Computed values

Hf2Ti2MoSn3 (C2/m)
functional: DFT (r2SCAN)
ΔE_f: -0.36 eV/atom

F1 Nb1 O2 (#38)
functional: r²SCAN+D4
magnetic moment per atom: 0.00 μ_B/atom

Cu1 Dy1 S2 (#62)
functional: DFT (r2SCAN)
volume per atom: 20.6 Å³/atom
lab value: volume 20.95 Å³/atom (diffraction)

Ag1 S2 Y1 (#109)
functional: hybrid DFT (HSE06)
theoretical lowest direct bandgap: 3.24 eV